Simulation summary

GeSb2S2Te2 in R3m
functional: TPSS
computed band gap: 0.40 eV

Hf6Co3NiSi6 in Cm
functional: optB88-vdW
mean density of states in a window of roughly ±0.4 eV centred on E_F: 0.675 states/eV per atom

tetragonal hafnium oxide, (100) slab, t_film = 5.3 Å
functional: HSE06@PBE
computed band gap: 4.20 eV
expt.: bulk HfO2 (phase not stated): band gap = 5.8 eV (approximate value)

calcium iodide in Pnnm, (001) slab, t_film = 13.7 Å
functional: MS2
E_vac − E_CBM: 2.14 eV

MgMnMo2N4 in P-3m1, (11-20) slab, t_film = 5.7 Å
functional: DFT-PBEsol
surface energy σ: 2.92 J/m²

4H-silicon carbide in P63mc, neutral oxygen interstitial (O_i), 32-atom supercell at -0.75% (0001) epitaxial strain
functional: DFT-PBEsol
computed widest DOS gap near the Fermi level E_F: 1.531 eV
computed E_gap (HOMO-LUMO): 1.531 eV
expt.: undoped SiC (4H, P63mc): band gap = 3.26 eV (below 5 K)

MgZnSe2 in R-3m, In substituting for Zn, 1 in 7
functional: DFT-PBE
unit-cell parameter a: 3.878 Å
lattice parameter c: 19.01 Å
average distance from the impurity site to the 6 nearest atoms: 2.797 Å
relative change in volume per atom: 2.270 %

ordered Cd0.5Hg0.5S0.5Se0.5 in P3m1
functional: DFT-HSE06
computed widest DOS gap near the Fermi level E_F: 0.895 eV
computed E_gap (HOMO-LUMO): 0.895 eV

TiVO3 in R3c, Pb substituting for V, 12.5% Pb
functional: DFT-r2SCAN
remark: not the ground state
net spin magnetization integrated over the cell: 21 μB
largest atomic spin magnetic moment: 2.357 μB

wurtzite aluminum antimonide, (10-10) slab, t_film = 3.8 Å
functional: AM05
computed band gap: 1.93 eV
expt.: bulk AlSb (zincblende, F-43m): band gap = 1.58 eV (300 K)

ordered W0.5Mo0.5GeSi in C2/m
functional: DFT-PBEsol
heat of formation: -0.30 eV/atom

anticotunnite cesium selenide, (001) slab, t_film = 5.3 Å
functional: CHGNet 0.3.0 (machine-learned potential)
surface energy σ: 0.01 J/m²

SnSi3 in P2/m
functional: DFT-r2SCAN
unit-cell parameter a: 5.720 Å
unit-cell edge length b: 4.039 Å
lattice parameter c: 8.068 Å
conventional-cell β: 90.24 deg

Al6As4PSb in Cm, germanium incorporated on the aluminum sublattice (Ge_Al) (site 5 of 6), 1/12 substitution
functional: DFT-PBE
unit-cell parameter a: 21.18 Å
unit-cell edge length b: 4.099 Å
lattice parameter c: 7.116 Å
average distance from the impurity site to the 4 nearest atoms: 2.584 Å
relative change in volume per atom: 0.637 %

ordered In0.75Al0.25N in P3m1
functional: DFT (LDA)
volume: 14.0 Å³/atom

ordered Mg0.25Cd0.25Zn0.5O in Amm2
functional: DFT-PBE
computed band gap: 0.74 eV

NiAs-type nickel antimonide
functional: DFT-PBE
heat of formation: -0.27 eV/atom
expt.: formation enthalpy = -66 kJ/mol (298 K, thermochemical tables)

ordered AlP0.8As0.2 in R3m, neutral aluminum vacancy (V_Al) (site 3 of 5), 70-atom supercell, referenced to the pure elements
functional: MACE-MPA-0+D3(BJ) (machine-learned potential)
formation enthalpy: 3.61 eV

ordered Sn0.25Ge0.125Si0.625 in Cm, arsenic incorporated on the silicon sublattice (As_Si) (site 8 of 10), 1/30 substitution
functional: DFT-PBEsol
remark: doubtful
ΔE_sub: 0.19 eV

MnNiP2S6 in C2, neutral sulfur vacancy (V_S) (site 2 of 3), 30-atom host supercell
functional: B3LYP
computed widest DOS gap near the Fermi level E_F: 1.483 eV
computed E_gap (HOMO-LUMO): 1.483 eV
net spin magnetization integrated over the cell: 9 μB
largest atomic spin magnetic moment: 4.374 μB

Sc2AlN3 in P21/m
functional: DFT-PBEsol
mean separation ⟨d⟩ between aluminum and its 6 closest neighbors: 2.113 Å

MoN in P63/mmc
functional: DFT-PBE
mean density of states in a window of roughly ±0.4 eV centred on E_F: 0.400 states/eV per atom

TaMoS4, neutral tantalum vacancy (V_Ta) in a sheet, 36-atom host supercell
functional: optB88-vdW
work function Φ: 6.06 eV

Ta2MoReS8 in Cm, two-dimensional (2D) nanosheet, 2-layer slab
functional: PBE+D3(BJ)
average nearest-neighbour interatomic distance: 2.414 Å
distance between the outermost atomic planes: 9.155 Å
average interlayer spacing: 5.969 Å